DFT results

[SevenNet-l3i5 (machine-learned potential)] L12 AgCu3 (Pm-3m) (remark: without LO-TO splitting): highest optical phonon frequency at Γ = 214 cm-1
[DFT-HSE06] orthorhombic IrNb₅ (Cmmm), under 4 GPa: near-Fermi-level density of states (DOS, window half-width ≈ 0.2 eV) = 0.410 states/eV per atom
[HSE06+D3(BJ)] C2H4Bi4 (Cc): calculated band gap Eg = 0.90 eV
[PET-OMat-S (machine-learned potential)] trigonal Al₆Eu₂Ge₆Y (P3̄1m): elastic stiffness coefficient c44 = 40.26 GPa, νH = 0.273, longitudinal sound speed in the polycrystalline material = 4.671 km s⁻¹, polycrystalline shear wave velocity = 2.610 km s⁻¹, Debye temperature (elastic) = 309.1 K
[DFT-r2SCAN] monoclinic ordered AlTa₀.₇₅Nb₀.₂₅O₄ (C2): mean Al-site bond distance (CN = 6) = 1.931 angstrom
[DFT (LDA)] rhombohedral PbSSeSr (R3m) (remark: without LO-TO splitting): highest optical phonon frequency at Γ = 212 cm-1
[LAK] rhombohedral calcium zirconate (R3̄c): effective mass of electrons = 0.74 m₀
[DFT-HSE06] CaFe2BiO6 (R3), spins alternating (0001) planes: magnetic moment = 0.10 μB/atom
[DFT-PBEsol] K6H2ClF3 (Cm): GH = 12.83 GPa, polycrystalline Young's modulus (Hill) = 32.09 GPa, νH = 0.251, longitudinal sound speed in the polycrystalline material = 4.277 km s⁻¹, polycrystalline shear wave velocity = 2.466 km s⁻¹
[r²SCAN+rVV10] trigonal F₆MnNa₂ (P3̄1m), antiferromagnetic order between adjacent (0001) planes: V/N = 12.0 Å³ per atom
[DFT-r2SCAN] tetragonal AlHf₂ (I4/mmm): near-Fermi-level density of states (DOS, window half-width ≈ 0.2 eV) = 0.365 states/eV per atom, mean magnitude of the group velocity on the Fermi surface = 6.079 10⁵ m/s, GH = 53.15 GPa, polycrystalline Young's modulus (Hill) = 138.7 GPa, elastic stiffness coefficient c11 = 151.0 GPa, elastic stiffness coefficient c12 = 94.45 GPa
[GW (G₀W₀@HSE06)] K2Ga2IBr5 (P1): calculated minimum direct band gap = 2.695 eV
[DFT-PBEsol] rhombohedral AlC₃Ti₅V (R3m), uniaxial strain ∥ [0001]: -1%: V/N = 12.5 Å³ per atom
[DFT-PBEsol] rhombohedral Bi₂CaGeO₆ (R3) (remark: doubtful): directionally averaged hole effective mass (harmonic mean) = 3.258 m₀
[DFT (LDA)] NaPb3Ta2O9 (P-3m1) (remark: doubtful: it includes the strain energy of another functional's geometry): formation energy per atom = -2.25 eV per atom
[DFT-r2SCAN] hexagonal Br₃H₄MnN (P6₃) (remark: not the ground state): maximum local spin moment = 4.508 Bohr magnetons
[DFT (LDA)] C4Br4S3 (P-1), -0.75% biaxial strain in the (010) plane (remark: doubtful): directionally averaged hole effective mass (harmonic mean) = 3.425 m₀
[DFT-r2SCAN] MnLi4Au (Cmmm) (remark: not the ground state): near-Fermi-level density of states (DOS, window half-width ≈ 0.4 eV) = 0.455 states/eV per atom, maximum local spin moment = 4.420 Bohr magnetons
[DFT-r2SCAN] cubic AuRu₄Ta (F4̄3m): B0 = 266 GPa
[DFT-PBEsol] HfV2WO10 (P4), at 10 GPa: V/N = 11.4 Å³ per atom
[DFT-PBEsol] NiWO4 (P2/c), +2% biaxial strain in the (010) plane: V/N = 10.6 Å³ per atom [experiment: unstrained NiWO4 (P2/c): volume = 10.65 Å³/atom (diffraction)]
[DFT-r2SCAN] orthorhombic AgCu₄Mg₃Zn (Fmm2): crystal density = 6.249 g/cm³, avg. NN distance rNN = 2.613 angstrom, a-axis length = 3.780 angstrom, length of lattice vector b = 12.05 angstrom, unit-cell edge length c = 11.68 angstrom, mean Ag-site bond distance (CN = 12) = 2.814 angstrom
[PET-OMat-S (machine-learned potential)] tetragonal CoPt₆Sn (P4/mmm), (001) biaxial strain, ε = +1%: V/N = 15.8 Å³ per atom
[DFT-r2SCAN] rhombohedral CaPb₄Te₅ (R3̄m): formation energy per atom = -0.78 eV per atom